face-centered cubic elemental silver | GFN1-xTB (tight binding) | VRH shear modulus G 23.69 GPa | isotropic Young's modulus in the Voigt–Reuss–Hill (VRH) scheme 66.43 GPa | C11 133.2 GPa | C12 103.4 GPa | C44 32.29 GPa | Poisson's ratio (Hill) 0.402; vs measured: shear modulus = 28 GPa (fcc), Young's modulus = 76 GPa (fcc, 293 K), C11 = 124 GPa (single crystal, 300 K), C12 = 92 GPa (cubic, single crystal, 298 K, adiabatic), C44 = 43.7 GPa (single crystal, 293 K, isothermal), Poisson's ratio = 0.37 (polycrystal, 295 K)
MgHgSeTe (space group P3m1) | PET-MAD-S 1.6 (machine-learned potential) | VRH shear modulus G 11.64 GPa | isotropic Young's modulus in the Voigt–Reuss–Hill (VRH) scheme 31.84 GPa | C11 55.76 GPa | C12 33.96 GPa | C13 27.27 GPa | C33 74.44 GPa
CoPtNi₆ (space group P4/mmm) | EAM (force field) | VRH shear modulus G 74.82 GPa | isotropic Young's modulus in the Voigt–Reuss–Hill (VRH) scheme 198.9 GPa | C11 252.8 GPa | C12 168.0 GPa | C13 166.8 GPa | C33 242.5 GPa
Sc₅In₂N₇ (space group C2/m) | MACE-MPA-0 (machine-learned potential) | VRH shear modulus G 125.9 GPa | isotropic Young's modulus in the Voigt–Reuss–Hill (VRH) scheme 306.1 GPa | Poisson's ratio (Hill) 0.216 | aggregate compressional wave velocity VP 7.911 km/s | polycrystalline shear wave velocity 4.763 km/s | elastic-constant Debye temperature TD 688.6 K
Cd4Hg2SSe5 (space group P3m1) | Stillinger-Weber (force field) | VRH shear modulus G 27.75 GPa | isotropic Young's modulus in the Voigt–Reuss–Hill (VRH) scheme 71.16 GPa | C11 93.53 GPa | C12 36.32 GPa | C13 33.04 GPa | C33 98.18 GPa
h-magnesia | PBE | VRH shear modulus G 62.78 GPa | isotropic Young's modulus in the Voigt–Reuss–Hill (VRH) scheme 161.6 GPa | energy difference ΔE vs. the rock salt (B1) structure 37.00 meV per atom; vs measured: MgO (Fm-3m): shear modulus = 130 GPa; MgO (NaCl type, Fm-3m): Young's modulus = 310 GPa (polycrystal)
Ga₃AlAs₄ (space group P3m1) | GFN1-xTB (tight binding) | VRH shear modulus G 28.74 GPa | isotropic Young's modulus in the Voigt–Reuss–Hill (VRH) scheme 73.34 GPa | C11 99.00 GPa | C12 39.38 GPa | C13 24.74 GPa | C33 114.9 GPa
Sn₂SSe (space group P4/mmm) | PBEsol | VRH shear modulus G 31.92 GPa | isotropic Young's modulus in the Voigt–Reuss–Hill (VRH) scheme 81.07 GPa | C11 98.15 GPa | C12 62.66 GPa | C13 14.15 GPa | C33 150.7 GPa
LaSnPb₂ (space group P4/mmm) | PET-MAD-S 1.6 (machine-learned potential) | VRH shear modulus G 14.76 GPa | isotropic Young's modulus in the Voigt–Reuss–Hill (VRH) scheme 39.59 GPa | C11 59.20 GPa | C12 46.88 GPa | C13 28.48 GPa | C33 53.39 GPa
rock-salt ScN (space group Fm-3m) | PBE | VRH shear modulus G 155.5 GPa | isotropic Young's modulus in the Voigt–Reuss–Hill (VRH) scheme 370.0 GPa | C11 386.6 GPa | C12 104.8 GPa | C44 166.1 GPa | Poisson's ratio (Hill) 0.190
Mg4TeSe3 (space group R3m) | MACE-MPA-0 (machine-learned potential) | VRH shear modulus G 16.72 GPa | isotropic Young's modulus in the Voigt–Reuss–Hill (VRH) scheme 44.78 GPa | C11 72.47 GPa | C12 33.87 GPa | C13 30.91 GPa | C33 81.40 GPa
cubic perovskite CsCaF3 (space group Pm-3m) | r²SCAN | VRH shear modulus G 30.87 GPa | isotropic Young's modulus in the Voigt–Reuss–Hill (VRH) scheme 78.20 GPa | C11 113.6 GPa | C12 26.94 GPa | C44 24.55 GPa; vs measured: shear modulus = 30.6 GPa (Voigt average of measured elastic constants), C11 = 102 GPa, C12 = 25.3 GPa, C44 = 25.5 GPa
CdHg4S5 (space group R3m) | MACE-MPA-0 (machine-learned potential) | VRH shear modulus G 15.13 GPa | isotropic Young's modulus in the Voigt–Reuss–Hill (VRH) scheme 41.13 GPa | C11 70.83 GPa | C12 42.31 GPa | C13 33.06 GPa | C33 81.23 GPa
CoAl₃ (space group P4/mmm) | EAM (force field) | VRH shear modulus G 37.82 GPa | isotropic Young's modulus in the Voigt–Reuss–Hill (VRH) scheme 99.09 GPa | C11 152.0 GPa | C12 53.91 GPa | C13 69.53 GPa | C33 101.8 GPa
Ti₃MoSi₃Ge (space group Pm) | PET-OMat-S (machine-learned potential) | VRH shear modulus G 65.26 GPa | isotropic Young's modulus in the Voigt–Reuss–Hill (VRH) scheme 170.7 GPa
GaAlPSb (space group P3m1) | PET-OMat-S (machine-learned potential) | VRH shear modulus G 31.56 GPa | isotropic Young's modulus in the Voigt–Reuss–Hill (VRH) scheme 80.16 GPa | C11 106.0 GPa | C12 40.44 GPa | C13 26.92 GPa | C33 122.0 GPa